Volume: calculated and measured

FeNbTe2 (P21/c): calculated: r2SCAN+rVV10 23.8 Å³/atom | expt.: 22.91 Å³/atom (293 K, diffraction)
C8H8OS2 (P-1): calculated: r2SCAN+rVV10 10.09 Å³/atom; r2SCAN+D3(BJ) 10.19 Å³/atom; r2SCAN+D3(BJ)-ATM 10.34 Å³/atom; rVV10 10.21 Å³/atom; HSE06+D3 10.57 Å³/atom | expt.: 10.56 Å³/atom (123 K, diffraction)
RbB3O5 (P212121): calculated: r2SCAN+rVV10 11.97 Å³/atom; r2SCAN 12.49 Å³/atom | expt.: 12.39 Å³/atom (diffraction); 12.75 Å³/atom (diffraction)
NaAlP2O7 (P21/c): calculated: r2SCAN+rVV10 11.49 Å³/atom; r2SCAN 10.9 Å³/atom | expt.: 10.93 Å³/atom (diffraction)
C11H7ClO3 (P-1): calculated: r2SCAN+rVV10 9.98 Å³/atom | expt.: 10.48 Å³/atom (100 K, diffraction); 10.87 Å³/atom (290 K, diffraction)
RbC4O2N2H3S (C2/m): calculated: r2SCAN 12.98 Å³/atom | expt.: 12.85 Å³/atom (300 K, diffraction)
scheelite-type KIO4: calculated: PBE0 17.86 Å³/atom; r2SCAN+D3 16.74 Å³/atom; r2SCAN 17.17 Å³/atom; LDA 15.58 Å³/atom; PBE 18.59 Å³/atom; PBEsol 17.17 Å³/atom; HSE06 17.88 Å³/atom; rev-vdW-DF2 17.17 Å³/atom | expt.: 17.49 Å³/atom (diffraction)
LuNiO3 (P21/c): calculated: HSE06 10.28 Å³/atom; r2SCAN+U 10.28 Å³/atom | expt.: 10.31 Å³/atom (diffraction)